crystal	space group	system	functional	theoretical band gap [eV]	measured
LaCuMgS3	Cmcm	-	DD-r²SCANH with spin-orbit coupling	2.27	-
orthorhombic Lu2VMoO7	Imma, No. 74	-	r²SCAN+U	0.00	-
orthorhombic PbICl (lead chloroiodide)	Pnma, No. 62	-	hybrid DFT (HSE06)	3.56	-
tetragonal SrPbS2	P4/mmm, No. 123	-	hybrid DFT (HSE06)	1.34	-
monoclinic CsScHfO4	P21/m, No. 11	-	DFT (r2SCAN)	4.53	-
monoclinic RhIr2Te3Cl3	C2/m, No. 12	-	hybrid DFT (HSE06)	1.68	-
cubic K2CaSn	Fm-3m, No. 225	-	r²SCAN+rVV10	0.00	-
trigonal CaCuI3	P-3m1, No. 164	-	hybrid DFT (HSE06)	3.20	-
monoclinic Li5TiP3	C2/c, No. 15	-	r²SCANh	1.33	-
orthorhombic CaCdSb2	Imm2, No. 44	-	r²SCAN+rVV10	0.00	-
AuCu3-type LuPt3	-	-	DFT (PBE)	0.00	-
rhombohedral Sc3RhO6	R-3, No. 148	start: r²SCAN	GW (G0W0 from r²SCAN)	3.82	-
trigonal RaSr2I6	P-31m, No. 162	-	r²SCAN+rVV10	4.10	-
tetragonal Mg4CoNi3Si4	P-42m, No. 111	-	DFT (r2SCAN)	0.00	-
Ag3PO4	P-43n	-	hybrid DFT (HSE06)	1.77	-
tetragonal Fe3Se4 (triiron tetraselenide)	I-42m, No. 121	-	DFT (r2SCAN)	0.28	Fe3Se4 (C2/m): band gap = 0 eV (metallic, no gap)
monoclinic ordered FeSe0.5S1.5	P21, No. 4	-	DD-r²SCANH with spin-orbit coupling	1.20	-
tetragonal LaTeCl	P4/nmm, No. 129	-	DD-r²SCANH with spin-orbit coupling	1.27	-
tetragonal CuZn2GaSe4	P-42c, No. 112	-	hybrid DFT (HSE06)	1.62	-
tetragonal Cs2AgSnAs2Cl	I-4m2, No. 119	-	DFT (r2SCAN)	0.00	-
triclinic Rb3Ag3F13	P1, No. 1	-	DFT (r2SCAN)	1.04	-
orthorhombic SnClF (stannous chlorofluoride)	Pnma, No. 62	-	HSE06+D3	4.21	-
Ni3Ti-type HfPt3	-	-	DFT (r2SCAN)	0.00	-
Be2H2(NH2)Br	C2	-	hybrid DFT (HSE06)	6.07	-